First-principles data

When theta-Al2O3 (+1.6% biaxial strain in the (001) plane) is calculated with DFT-PBEsol, the calculated energy gap is 4.32 eV. Experimentally, unstrained Al2O3 (θ, C2/m) has a band gap of 7.4 eV.

When a 2D slab of Ba3ICl5 (on the lattice of Pb3ICl5) is calculated with RPBE, the calculated energy gap is 4.80 eV.

When HfNbC2 [R-3m] (on the lattice of TaNbC2) is calculated with DFT-r2SCAN, the calculated energy gap is 0.00 eV.

We ran HSE06@PBE on Ba2ZrPbO6 [P4/mmm] (+2% uniaxial strain along [001]) and found that its calculated energy gap is 1.38 eV.

When BiSbTe3 [No. 11] (+0.5% biaxial strain in the (001) plane) is calculated with PBE+D3(BJ) (remark: doubtful: the gap is so narrow that the bands may be crossed or inverted), the calculated energy gap is 0.13 eV.

We ran DFT-PBEsol on SnInAu4 [No. 5] (+1.6% biaxial strain in the (001) plane, other dimensions held) and found that its calculated energy gap is 0.00 eV.

We ran DFT-PBEsol on ordered W0.125Mo0.875N [No. 187] (+1% uniaxial strain along [0001], other dimensions held) and found that its calculated energy gap is 0.00 eV.

When hexagonal-diamond Ge (+1.6% uniaxial strain along [11-20]) is calculated with DFT-HSE06 (remark: doubtful: the step to a band edge, which was taken from another method's bands, may not hold here), the calculated energy gap is 0.00 eV.

We ran HSE06@PBE on PbSbS2Br [No. 12] (+2% uniaxial strain along [100]) and found that its calculated energy gap is 1.99 eV.

We ran HSE06@PBE on beta-Li3PO4 [No. 31] (+1.6% uniaxial strain along [001]) and found that its calculated energy gap is 7.64 eV. Experiment gives unstrained Li3PO4 (Pnma) an optical gap of 8.16 eV (single crystal, 293 K, optical absorption edge at K = 100 cm-1).

We ran DFT-r2SCAN on IrNiCuAl3 [Cmcm] and found that its calculated energy gap is 0.00 eV.

We ran PBE0@PBE on zinc blende GeC (+2% biaxial strain in the (001) plane) and found that its calculated energy gap is 2.64 eV.

When SnPbSe3 [No. 160] is calculated with DFT-PBE, the calculated energy gap is 0.00 eV.

When HfTiO4 [R-3m] is calculated with optB88-vdW, the calculated energy gap is 1.55 eV. As measured, HfTiO4 (orthorhombic, Pbcn) has an optical gap of 3.42 eV (film, annealed, indirect allowed transition, XPS Hf:Ti 0.38:0.62, optical absorption).

We ran GW (G0W0@PBE) on HfMgO3 [No. 99] and found that its calculated energy gap is 3.48 eV.

When a 2D slab of ZnCaCl4 is calculated with HSE06@PBE, the calculated energy gap is 5.55 eV.

When SnWS4 [P2/m] is calculated with r2SCAN+rVV10, the calculated energy gap is 0.00 eV.

When ordered Si0.5Ge0.5 [No. 164] is calculated with WC (remark: doubtful: the gap is so narrow that the bands may be crossed or inverted), the calculated energy gap is 0.12 eV. Experimentally, Si0.5Ge0.5 (alloy, amorphous) has an optical gap of 1.45 eV (film, hydrogenated a-Si,Ge:H, about 50 at.% Ge, glow discharge, Tauc plot).

We ran GW (G0W0@PBE) on Ba2H3NO6 [No. 189] (+2% uniaxial strain along [0001]) and found that its calculated energy gap is 5.80 eV.

We ran HSE06+D3(BJ) on Ge4SnSiN8 [No. 160] (+1% biaxial strain in the (0001) plane) and found that its calculated energy gap is 2.75 eV.

We ran DFT-PBE on ordered FeS0.5Se0.5 [No. 11] (-1% uniaxial strain along [100]) and found that its calculated energy gap is 0.00 eV.

We ran optB86b-vdW on Ga2AlIn3P6 [No. 157] and found that its calculated energy gap is 1.00 eV.

We ran DFT-HSE06 on zircon-type ScPO4 [I41/amd] (+0.75% uniaxial strain along [110]) and found that its calculated energy gap is 6.77 eV. Experimentally, unstrained ScPO4 (I41/amd) has an optical gap of 7.5 eV (powder, exciton peak in VUV luminescence excitation spectrum).

We ran HSE06@PBE on a 2D slab of ordered GeS0.5Se0.5 (+2% biaxial strain in its plane) and found that its calculated energy gap is 1.70 eV.

When GaAl3As3P [R3m] is calculated with DFT-r2SCAN, the calculated energy gap is 1.60 eV.

We ran DFT-r2SCAN on ZnHgBa2O4 [No. 123] (-1% biaxial strain in the (001) plane) and found that its calculated energy gap is 0.00 eV.

We ran DFT-HSE06 on Au2Al2Se3Te [C2] and found that its calculated energy gap is 1.72 eV.

When ordered Mg0.875Zn0.125O [No. 65] is calculated with HSE06@PBE, the calculated energy gap is 5.74 eV.

When a 2D slab of InBiSe2Te (+1% biaxial strain in its plane) is calculated with revPBE+D3, the calculated energy gap is 0.95 eV.

We ran GW (G0W0@PBE) on ZrPtS4 [P2/m] (+3% uniaxial strain along [001], other dimensions held) and found that its calculated energy gap is 1.27 eV.

We ran DFT-HSE06 on Ti2ZrHfO8 [No. 82] and found that its calculated energy gap is 4.80 eV.

We ran GW (G0W0@PBE) on ordered Mg0.5Zn0.5O [No. 156] (+3% biaxial strain in the (0001) plane) and found that its calculated energy gap is 3.38 eV. As measured, Mg0.5Zn0.5O (alloy) has a band gap of 4.5 eV (film, metastable solid solution).